Compound; Space group; System; Functional; Calculated bandgap energy [eV]; measured
CuBr-IV; -; -; GW (G0W0 from PBEsol); 1.76; CuBr (phase not stated): band gap 3.07 eV (low temperature, exciton energy plus binding energy, exciton spectroscopy)
ordered WSe0.5Te1.5; Pm, monoclinic; -; SCAN; 0.00; -
ordered Ga0.5Al0.5As; P3m1, trigonal; ε_biax = +2% in the (0001) plane; HSE06@PBE; 1.09; -
ordered Sn0.25Si0.75; Fmm2, orthorhombic; +1.5% (010) biaxial strain, out-of-plane dimension fixed; DFT-r2SCAN; 0.29; -
TiO2(B); C2/m, monoclinic; -1.5% uniaxial strain parallel to [010]; DFT-PBEsol; 2.85; TiO2 (TiO2 (B), C2/m): band gap 3.0 eV (n-type)
wurtzite CdS; P63mc, hexagonal; ε_biax = +1.6% in the (0001) plane; DFT-HSE06; 1.87; unstrained CdS (P63mc): band gap 2.4 eV (bulk)
RbAuSe; Cmcm, orthorhombic; -; PW91; 1.73; -
AlGa2N3; P3m1; -; optB88-vdW; 2.60; AlGa2N3 (alloy, P63mc): band gap 4.09 eV (film, photoluminescence peak)